Computed values

formula  space group  theory  largest driving force to decompose in water at pH 2 from 0.9 to 1.5 V [eV per atom]
BiO2 (bismuth dioxide)  #136  a Pourbaix diagram (r²SCAN, with tabulated energies of ions and oxides)  0.26
rutile vanadium dioxide  #136  a Pourbaix diagram (r²SCAN, with tabulated energies of ions and oxides)  0.34